## LiInPb2O6 [R3, rhombohedral], In_Pb[0] (site 2 of 2), 30-site supercell
MGGAC results
net spin magnetization integrated over the cell: 0.931 μ_B
largest single-site spin moment (m_max): 0.114 μ_B

## Ni2Mo3O8 [P63mc, hexagonal], Nb_Mo, substitution level 1/6
DFT-HSE06 results
remark: doubtful: the cells may differ in a second way, such as a distortion that only some of them made, so their differences needn't come from the stated change
calculated widest band gap in the vicinity of the Fermi level: 1.276 eV
calculated occupied-unoccupied gap: 1.276 eV
net spin magnetization integrated over the cell: 7 μ_B
experimental value: undoped Ni2Mo3O8 (polar hexagonal A2Mo3O8 (kamiokite type), P63mc): band gap = 1.7 eV (single crystal, optical transmittance)

## Ni4AgIn [F-43m, cubic], Pd_Ag, substitution level 1/4
vdW-DF3-opt1 results
remark: not the ground state; doubtful
density of states within about 0.4 eV of the Fermi energy: 1.022 states/eV per atom

## Mg2ZnCoF8 [P-1]
r2SCAN+rVV10 results
remark: doubtful: it includes the strain energy of another functional's geometry
ΔH_mix relative to Mg3CoF8 (C2/m) and Zn3CoF8 (C2/m): 0.336 meV/atom

## Bi2Sb2Se3Te3 [P2/m], sheet, 1 layer
HSE06+D3 results
ionization potential (IP): 5.67 eV

## ScInSe2(11-20) slab [R3m, rhombohedral], 7.6 Å thick film
DFT-HSE06 results
average nearest-neighbor distance: 2.638 Å
vertical distance between the film's topmost and bottommost nuclei: 6.484 Å
minimum atomic pair distance r_min: 2.531 Å

## GdPtSi, (110) slab, ~7 Å thick, outermost Pt replaced by Au
DFT-PBEsol results
electron work function: 3.90 eV

## CaZr3N4 [P63/mmc, hexagonal]
HSEsol results
density of states within about 0.4 eV of the Fermi energy: 0.218 states/eV per atom